Computed values

Within PET-OMat-S (machine-learned potential), W3Cr3Ga2 in Pmm2 is found to have a lowest optical phonon at the zone centre (negative if imaginary) of 97.25 cm⁻¹.
Within DFT-LDA, ZnCdSe2 in No. 115 (+1% biaxial strain in the (001) plane) is found to have an electron effective mass of 0.05 m_e.
Sn6In3CuAu2 in No. 156 was studied in BLYP, where its calculated band gap equals 0.00 eV.
scandium nitride in No. 225 (on the lattice of InN) was studied in GGA-PBE, where its calculated band gap equals 0.17 eV. When unstrained ScN (Fm-3m) is measured, the band gap is 0.9 eV.
Ag4CuNiSn2 in Pmm2 was studied in MACE-MPA-0 (machine-learned potential) (remark: without LO-TO splitting), where its highest zone-center phonon equals 160 cm-1.
Ru2SrBaO6 in No. 38 (-1.5% biaxial strain in the (100) plane) was studied in GGA-PBE, where its volume equals 12.7 Å³/atom.
Within GGA-PBE, Li2Rb2AsBr in No. 160 is found to have a formation energy of -0.69 eV/atom.
Within PET-OMat-S+D3(BJ) (machine-learned potential), Al3NPAs in No. 156 (-2.4% uniaxial strain along [0001]) is found to have an energy relative to the unstrained cell of 5.137 meV/atom and a uniaxial stress, positive in tension of -3.898 GPa.
Fe2Ni in I4/mmm (+1.6% biaxial strain in the (001) plane) was studied in GGA-PBE (remark: doubtful), where its energy relative to the unstrained cell equals 4.285 meV/atom.
Zn3CaO4 in No. 6 was studied in GGA-PBE, where its hole mass (harmonic mean over directions) equals 0.752 m_e.
NiCo4Fe5 in No. 166 (+0.75% biaxial strain in the (0001) plane) was studied in GGA-PBEsol, where its magnetic moment equals 2.11 μB/atom. Measurements on unstrained NiCo4Fe5 (alloy, Im-3m) find a saturation moment per atom of 2.126 μB (300 K, VSM saturation at room temperature).
Within GGA-PBE, MnNb2Si6 in No. 21 (+3% biaxial strain in the (001) plane, other dimensions held) is found to have a magnetic moment of 0.11 μB/atom.